formula & symmetry & system & theory & remark & result & experimental value \\
\hline
SiS2 & P3221 & - & DFT-PBEsol & - & length of lattice vector a 5.680 Å; c-axis length 6.759 Å; theoretical density 2.432 g cm⁻³; average nearest-neighbor distance 2.143 Å; Si–neighbour distance averaged over the 4 closest atoms 2.146 Å & SiS2 (Ibam): density 2020 kg/m³ (298 K) \\
hexagonal Hg$_{3}$AsSe$_{4}$I & P6$_{3}$mc, no. 186 & two-dimensional structure, 2L & DFT (LDA) & doubtful & E$_{vac}$ − E$_{VBM}$ 5.6 eV & - \\
trigonal AlGa$_{5}$N$_{6}$ & P3m1, no. 156 & neutral missing nitrogen atom (site 4 of 6), 48-atom cell, μ$_{i}$ = μ$_{i}$(pure element) & MACE-MPA-0 (machine-learned potential) & - & formation energy 3.5 eV & - \\
triclinic ordered Sn$_{0.1}$Ge$_{0.1}$Si$_{0.8}$ & P1, no. 1 & - & DFT-PBEsol & - & K$_{0}$ 84 GPa & - \\
galena (PbS) & - & - & DFT-PBEsol & - & volume 26 Å3/atom & volume 26.06 Å³/atom (250 K, diffraction) \\
AlBP2 & P-4m2 & - & r2SCAN+D3(BJ) & - & calculated band gap 0.9 eV & - \\
rock-salt LiBr & Fm-3m, no. 225 & tellurium atom occupying a bromine lattice site, 1 in every 16 substituted & AM05 & - & total spin moment per cell 1 μ_B; largest on-site spin moment 0.619 μ_B & - \\
ZrSiTe & P4/nmm & (100) surface, 3.7 Å film & rSCAN & doubtful: it includes the strain energy of another functional's geometry & surface energy 0.9 J/m2 & - \\
monoclinic ordered MoS$_{0.5}$Se$_{1.5}$ & Cm, no. 8 & - & PBE+D3(BJ) & - & mean interlayer spacing ⟨d⟩ 6.254 Å & - \\
trigonal SnSi$_{2}$Ge$_{3}$ & P3m1, no. 156 & aluminum atom occupying a tin lattice site, 1 in every 4 substituted & optB88-vdW & - & D(E) averaged from about 0.4 eV below to about 0.4 eV above E$_{F}$ 0.117 states/eV per atom & - \\
rhombohedral CdPbTe$_{2}$ & R-3m, no. 166 & - & DFT (LDA) & - & length of lattice vector a 4.350 Å; c-axis length 21.31 Å & - \\
Al$_{2}$ZnO$_{4}$ spinel & Fd-3m, no. 227 & neutral interstitial lithium atom, 28-atom cell, μ$_{i}$ = μ$_{i}$(pure element) & DFT-r2SCAN & - & formation energy 3.3 eV & - \\
orthorhombic ordered Zn$_{0.25}$Cd$_{0.75}$As$_{2}$ & C222, no. 21 & - & DFT-PBEsol & - & polycrystalline shear modulus in the Voigt-Reuss-Hill approximation 22.30 GPa; isotropic Young's modulus in the Voigt–Reuss–Hill (VRH) scheme 57.80 GPa; Γ-point frequency of the computational cell's topmost phonon branch 253.3 1/cm; mixing enthalpy with respect to I4122 CdAs$_{2}$ and I4122 ZnAs$_{2}$ 1.924 meV atom⁻¹; ν$_{VRH}$ 0.296; longitudinal wave velocity of the polycrystalline aggregate 3.618 km s⁻¹ & - \\
SnMg$_{3}$ & - & (0001)-cut slab, thickness of about 13 Å, with substitution of the outermost Mg by Zn & DFT-PBEsol & - & D(E) averaged from about 0.2 eV below to about 0.2 eV above E$_{F}$ 0.362 states/eV per atom & - \\
orthorhombic ordered W$_{0.5}$Mo$_{0.5}$S$_{2}$ & Pmma, no. 51 & two-dimensional structure, 3L & PBE0@PBE & - & calculated minimum direct band gap 2.801 eV & bulk W0.5Mo0.5S2 (alloy, P63/mmc): smallest direct gap 1.86 eV (300 K, A exciton transition energy, exciton binding not added) \\
rhombohedral Al$_{4}$C$_{2}$Si & R-3m, no. 166 & (11-20) slab, 8.9 Å thick layer & DFT-PBE & - & work function 4.1 eV & - \\
TaMoS4 & Pmmn & Se substituting for S (next to 1 Mo and 2 Ta), 1 in 16 & PBE+D3(BJ) & - & D(E) averaged from about 0.4 eV below to about 0.4 eV above E$_{F}$ 0.433 states/eV per atom & - \\
rhombohedral ordered CrCl$_{1.5}$Br$_{1.5}$ & R3, no. 146 & two-dimensional structure, thickness 1 layer & rev-vdW-DF2 & doubtful & E$_{vac}$ − E$_{VBM}$ 6.4 eV & - \\
rhombohedral ordered Mg$_{2}$Si$_{0.5}$Ge$_{0.5}$ & R-3m, no. 166 & (11-20) slab, 9.0 Å thick layer & DFT-PBEsol & - & calculated minimum direct band gap 0.435 eV & - \\
SiGe & Ama2 & - & DFT-r2SCAN & - & volume 21 Å3/atom & - \\
Cu3Au-type Cu$_{3}$Pt & - & (111) slab, 8.6 Å thick layer & PET-MAD-S 1.6 (machine-learned potential) & - & surface energy 1.7 J/m2 & - \\
S1 Sb2 Se1 Te1 & P2_1/m & - & DFT-PBEsol & - & volume 28 Å3/atom & - \\
Si6Sn3Ge2C & P3 & - & DFT-PBEsol & - & volume 21 Å3/atom & - \\
ZrTiSi4 & Amm2 & Sb substituting for Si (site 4 of 4), 1 in 20 & DFT-r2SCAN & - & ΔE$_{sub}$ 1.1 eV & - \\